First-principles data

Q: What does r²SCAN+rVV10 give for trigonal GaB$_3$N$_3$P (space group P3m1, no. 156) (at the lattice parameters of AlB$_3$N$_3$P)?
A: The mean electron effective mass is 0.42 m_e.

Task: estimate the PBE0@PBE result for rhombohedral CsTlPb$_2$F$_6$ (space group R3, no. 146) ((0001)-plane biaxial strain: +0.5%).
Answer: calculated smallest direct gap 5.889 eV

Task: estimate the PBE+U result for monoclinic SrCa$_3$Cr$_4$O$_{12}$ (space group Pm, no. 6).
Answer: largest spin moment on one atom 2.060 μB

Q: What does DFT-PBE give for monoclinic CSi$_3$ (space group C2, no. 5)?
A: The density is 2.647 g/cm³, the mean distance to the nearest neighbour is 1.933 Å, the lattice constant a is 6.758 Å, the lattice constant b is 5.694 Å, the lattice constant c is 6.863 Å and the β of the conventional cell is 113.8 °.

Task: estimate the SCAN result for FeTaS4 (space group P-6m2) (+4.5% biaxial strain in the (0001) plane).
Answer: density of states within about 0.2 eV of the Fermi level 0.521 states/eV per atom, spin polarisation near the Fermi level -41.32 % and largest spin moment on one atom 2.453 μB

Task: estimate the PW91 result for Ge.
Answer: shear modulus (Hill average) 41.94 GPa, Young's modulus (Hill average) 101.9 GPa, energy relative to the P43212 structure -143.2 meV/atom, Poisson's ratio (Hill average) 0.214, Vickers hardness (empirical estimate) 6.333 GPa and longitudinal speed of sound in a polycrystal 4.804 km/s
As measured, it has a shear modulus of 54.5 GPa (isotropic aggregate from single-crystal data), a Young's modulus of 133 GPa (polycrystal, 298 K), a Poisson's ratio of 0.27 (diamond, 300 K), a microindentation hardness of 7.8 GPa and a longitudinal speed of sound of 5.41 km/s.

Task: estimate the DFT-PBEsol result for monoclinic Sc$_4$InAl$_2$GaN$_8$ (space group P2/m, no. 10).
Answer: hole mass (harmonic mean over directions) 0.278 m_e

Q: What does DFT-PBEsol give for trigonal WRu$_3$N$_4$ (space group P-3m1, no. 164)?
A: The calculated band gap is 0.00 eV.

Q: What does DFT-r2SCAN give for monoclinic Al$_6$P$_2$As$_3$Sb (space group Cm, no. 8) (+1.6% uniaxial deformation along [001])?
A: The mean electron effective mass is 0.32 m_e.

Task: estimate the DFT-r2SCAN result for RhCoPtAl3 (space group P4mm).
Answer: net magnetic moment 0.16 μB/atom

Task: estimate the DFT-PBEsol result for fluorite-type SiO$_2$.
Answer: formation energy -1.73 eV/atom
Experiment gives SiO2 (alpha quartz, P3121) a formation enthalpy of -910.94 kJ/mol.

Task: estimate the DFT-PBE result for orthorhombic TiNiSi (space group Pnma, no. 62) ((001)-plane biaxial strain: -1%).
Answer: volume 13.0 Å³/atom
Measurements on unstrained TiNiSi (Pnma) find a volume of 13.19 Å³/atom (diffraction).

Q: What does DFT-PBE give for rhombohedral perovskite LaAlO$_3$?
A: The hole mass (harmonic mean over directions) is 1.662 m_e.

Q: What does DFT-PBEsol give for gamma-TiAl (space group P4/mmm) (at 3 GPa)?
A: The volume is 15.4 Å³/atom.

Q: What does DFT-PBE give for rhombohedral ZrSiC$_2$ (space group R3m, no. 160) (-0.8% uniaxial deformation along [0001])?
A: The hole mass (harmonic mean over directions) is 0.773 m_e, the energy relative to the unstrained cell is 0.825 meV/atom and the uniaxial stress, positive in tension is -2.462 GPa.

Task: estimate the DFT-HSE06 result for Ba2RuTiO6 (space group P4/mmm).
Answer: calculated band gap 0.00 eV

Q: What does DFT-PBE give for orthorhombic WO$_3$ (space group Cmcm, no. 63) ([001]–[100] shear strain: +1.5%)?
A: The energy relative to the unstrained cell is 0.655 meV/atom and the shear stress is 0.957 GPa.

Q: What does SCAN give for TiNbO4 (space group Pmma) (-0.75% uniaxial strain along [010]) (remark: doubtful: the average over energy may be far from the value at the Fermi level itself, and can even change the other way)?
A: The density of states within about 0.4 eV of the Fermi level is 0.597 states/eV per atom.

Task: estimate the DFT-PBE result for monoclinic Na$_2$Au$_2$PbGe (space group Cm, no. 8) ((001)-plane biaxial strain: +4.5%).
Answer: density of states within about 0.2 eV of the Fermi level 0.286 states/eV per atom, energy relative to the unstrained cell 15.43 meV/atom and mean in-plane stress, positive in tension 2.177 GPa

Task: estimate the optB86b-vdW+U result for a two-dimensional (2D) nanosheet of VOBr (ε$_{biax}$ = +1% in plane).
Answer: net magnetic moment 0.67 μB/atom

Task: estimate the PET-OMAD-S (machine-learned potential) result for orthorhombic NbTiSiGe (space group Pmmm, no. 47).
Answer: lowest optical phonon at the zone centre (negative if imaginary) -40.04 cm⁻¹

Q: What does GFN1-xTB (tight binding) give for In2Al5P7 (space group R3m)?
A: The volume is 22.9 Å³/atom.

Task: estimate the DFT-r2SCAN result for rhombohedral NdC₃O₆H₃ (space group R3m).
Answer: spin polarisation near the Fermi level 100 % and largest spin moment on one atom 2.688 μB

Q: What does PBEsol+D3(BJ) give for monoclinic Zn$_2$GaAl$_3$O$_8$ (space group Cm, no. 8) ((001)-plane biaxial strain: +1.5%)?
A: The mean electron effective mass is 0.28 m_e.